Computed values

| Crystal | Symmetry | Case | expt. | Theory | Remark | Atomic volume [A^3/atom] |
|---|---|---|---|---|---|---|
| TiMn2B6 (titanium manganese boride) | R-3m, no. 166 | - | - | SevenNet-l3i5 (machine-learned potential) | - | 7.8 |
| ZrMoN2 (zirconium molybdenum nitride) | P-6m2, no. 187 | under biaxial strain of -1.5% in the (0001) plane | - | PBE | - | 11.0 |
| Ge5SiN8 | I-4, no. 82 | - | - | PET-OMAD-S+D3(BJ) (machine-learned potential) | - | 10.8 |
| ZrSi2O6 | C222, no. 21 | - | - | PET-OMAD-S (machine-learned potential) | - | 17.1 |
| MgHg3Se4 (magnesium mercury selenide) | Pm, no. 6 | - | - | PBEsol | - | 28.3 |
| Gd-Pt compound GdPt2 | Fd-3m, no. 227 | - | volume 18.54 Å³/atom (diffraction) | PBEsol | - | 18.4 |
| Cd2OS | P3m1 | +2.4% biaxial strain in the (0001) plane | - | optB86b-vdW | - | 21.2 |
| VMo4Si10 (vanadium molybdenum silicide) | I4/mmm, no. 139 | - | - | revTPSS | - | 13.1 |
| Cu2ZnSnSe4 (copper zinc tin selenide) | I-42m, no. 121 | under biaxial strain of +1.5% in the (001) plane | unstrained Cu2ZnSnSe4 (I-42m): volume 22.93 Å³/atom (diffraction) | PBEsol | - | 23.6 |
| Sn2Si3Ge5 | I-4m2 | +3% biaxial strain in the (100) plane | - | GFN1-xTB (tight binding) | - | 25.9 |
| Ga5AlP5As | Cm, no. 8 | - | - | GFN1-xTB (tight binding) | - | 23.6 |
| SrRuO3 | I4/mcm | - | SrRuO3 (Pnma): volume 12.08 Å³/atom (diffraction) | PBEsol | doubtful | 12.1 |